Calculated properties

We ran GGA-PBE on a sheet of TiNbS4 and found that its density of states within about 0.2 eV of the Fermi energy is 0.463 states/eV per atom and its maximum local spin moment is 0.390 Bohr magnetons.
When monoclinic ordered MgS0.5Se0.5 (Cm) is calculated with GGA-PBEsol, the formation enthalpy is -1.3 eV atom⁻¹.
When a freestanding sheet of BN is calculated with MS2, the E_vac − E_VBM is 5.9 eV.
When tetragonal RuCoPt2Si8 (P4mm) is calculated with GGA-PBEsol, the volume is 15 Å³/atom.
When CdSnSe2 (P4mm) (on the lattice of CdSnS2) is calculated with r2SCAN+rVV10, the calculated VBM–CBM gap is 0.0 eV.
We ran PET-OMat-S+D3(BJ) (machine-learned potential) on PbCdI4 (P3m1) and found that its B0 is 15 GPa.
When rhombohedral Ta2CrC2 (R-3m) (AFM, alternating (0001) planes) is calculated with GGA-PBEsol, the volumetric mass density is 12.55 g cm⁻³ and the nearest-neighbor distance averaged over all atoms is 2.114 Å.
In experiments on AgGaO2 (β, Pna21), the band gap is 2.1 eV. We ran HSE03 on 2H-AgGaO2 (P63/mmc) and found that its calculated direct band gap is 2.957 eV.
In the lab, unstrained NaNO2 (Imm2) shows a static permittivity of 8. When orthorhombic NaNO2 (Imm2) (-1% strain applied along the [010] axis) is calculated with GGA-PBE, the low-frequency dielectric constant is 5.
We ran GGA-PBE on cubic TiSiO4 (F-43m) and found that its lattice parameter a is 7.951 Å, its volumetric mass density is 1.849 g cm⁻³, its nearest-neighbor distance averaged over all atoms is 1.662 Å, its d_min(Ti–first shell) is 1.810 Å and its maximum first-shell Ti–neighbour separation r_max is 1.810 Å.
Experiment gives CaWO4 (I41/a) a volume of 13.04 Å³/atom (298 K, diffraction). When CaWO4 (I41/a) is calculated with PET-OMAD-S+D3(BJ) (machine-learned potential), the volume is 12 Å³/atom.
We ran SevenNet-l3i5 (machine-learned potential) on rhombohedral TaVTe2 (R-3m) (remark: doubtful: it relaxed to a cell whose proportions differ from the given one's by over 8%) and found that its volume is 23 Å³/atom.
When orthorhombic GaB2N2P (Amm2) is calculated with LDA, the calculated direct band gap is 0.922 eV.
When cubic RbPbI3 (Pm-3m) (under an applied pressure of 2 GPa) is calculated with HSE06@PBE, the calculated VBM–CBM gap is 0.9 eV.
When orthorhombic ordered Sn0.5Ge0.25Si0.25O2 (Pmmm) is calculated with SevenNet-0 (machine-learned potential), the volume is 11 Å³/atom.
We ran GGA-PBEsol on orthorhombic Ba3HfZr2O9 (Cmmm) ((001) plane strained biaxially by -3%) and found that its volume is 14 Å³/atom.